Computed values

| Crystal | Space group | Case | Functional | Volume [Å³/atom] | experiment |
|---|---|---|---|---|---|
| Mg<sub>4</sub>Ni<sub>3</sub>AgSb<sub>4</sub> (magnesium nickel silver antimonide) | P-43m, no. 215 | - | PET-OMAD-S (machine-learned potential) | 19.1 | - |
| anatase titanium(IV) oxide | - | at 7.5 GPa | Buckingham (force field) | 10.9 | TiO2 (I41/amd) at ambient pressure: volume = 11.36 Å³/atom (diffraction) |
| NaInSe<sub>2</sub> (sodium indium selenide) | R-3m, no. 166 | +2.4% biaxial strain in the (0001) plane | PET-MAD-S 1.6+D3(BJ) (machine-learned potential) | 24.2 | unstrained NaInSe2 (R-3m): volume = 23.79 Å³/atom (diffraction) |
| GaBP2 | P-4m2 | - | DFT (PBEsol) | 15.5 | - |